Calculated properties

Zr8Zn2GaPd (space group P422) | GGA-PBEsol | near-Fermi-level density of states (DOS, window half-width ≈ 0.4 eV): 1.189 states/eV per atom
Au2PdSn4 (space group R-3m, rhombohedral) | PET-OMAD-S (machine-learned potential) | bulk modulus B_0: 83 GPa
SrNiYTaO6 (space group F-43m, cubic) | SCAN | orientationally averaged effective hole mass (harmonic average): 0.727 m₀ | largest atomic spin magnetic moment: 1.694 μB
Pb3Ti2SnO9 (space group Cm, monoclinic), uniaxial strain ∥ [001]: -3% | GGA-PBEsol | orientationally averaged effective hole mass (harmonic average): 0.602 m₀ | elastic strain energy: 7.647 meV atom⁻¹ | σ (uniaxial, tension positive): -6.346 GPa
beta-GeTe | r2SCAN+SOC (remark: doubtful: the gap is so narrow that the bands may be crossed or inverted) | calculated E_g^dir: 0.072 eV
Mn4CoIr3 (space group I4/mmm, tetragonal) | GGA-PBEsol | bulk modulus B_0: 239 GPa
U4Te3O4 (space group I4/mmm), +1.5% uniaxial strain along [001] | MACE-MPA-0 (machine-learned potential) | elastic strain energy: 0.960 meV atom⁻¹ | σ (uniaxial, tension positive): 1.010 GPa
Mo2STe3 (space group P3m1), +1% biaxial strain in the (0001) plane | rev-vdW-DF2 | unit cell dimension a: 3.485 Å | cell length c: 27.13 Å | ρ: 7.059 g/cm^3 | mean nearest-neighbour (NN) spacing: 2.645 Å | shortest S nearest-neighbour distance: 2.468 Å | longest S bond length in the first coordination shell: 2.469 Å
Lu (space group P6_3/mmc, hexagonal), uniaxial strain ∥ [11-20]: +1.5% | SevenNet-l3i5 (machine-learned potential) | cell volume per atom: 29.7 A^3/atom [experimental value: unstrained Lu (P63/mmc): volume = 29.50 Å³/atom (diffraction)]
LiNaTa2O6 (space group Amm2) | r²SCAN | unit cell dimension a: 7.841 Å | lattice parameter b: 5.538 Å | cell length c: 5.678 Å | ρ: 6.571 g/cm^3 | mean nearest-neighbour (NN) spacing: 1.971 Å
Ti3Ni4Ge4 (space group Immm, orthorhombic), at p = 9 GPa | GGA-PBEsol | cell volume per atom: 12.9 A^3/atom
Pb6S5Se (space group C2/m, monoclinic), uniaxial strain ∥ [100]: +0.8% | GGA-PBEsol (remark: doubtful: the gap is so narrow that the bands may be crossed or inverted) | calculated E_g^dir: 0.196 eV
Mg2Hg2ZnTe5 (space group I-4m2, tetragonal) | MACE-MPA-0 (machine-learned potential) (remark: without LO-TO splitting) | highest Γ-point phonon frequency: 248 cm^-1
CdSe (space group Fm-3m) | MS-B86bl | calculated energy band gap: 0.00 eV [experimental value: CdSe (hexagonal, P63mc): band gap = 1.8 eV]
RaCrSeO6 (space group P312, trigonal), at p = 6 GPa | SCAN | near-Fermi-level density of states (DOS, window half-width ≈ 0.2 eV): 0.442 states/eV per atom | spin polarisation near the Fermi level: 100 % | largest atomic spin magnetic moment: 2.057 μB
Sm2NiZnO6 (space group C2/m) | r²SCAN | magnetic moment per atom: 1.00 μB/atom